r2SCAN, of the electrons alone, at long wavelengths gives Nb<sub>2</sub>BiAcO<sub>8</sub> in No. 5 a refractive index of 2.268 and a birefringence of 0.144.
r2SCAN+rVV10 gives Na2CdTiS4 in I-4 a net magnetic moment of 0.00 μB/atom.
r²SCAN predicts that MgF<sub>2</sub> in No. 137 has a volume of 10.5 Å³/atom. In the lab, MgF2 (P42/mnm) shows a volume of 10.88 Å³/atom (diffraction).
r2SCAN, for the best-conducting or the mean polarisation predicts that ScIr3C in Pm-3m has an energy of the lowest plasmon for the best-conducting or the mean polarisation of 14.20 eV.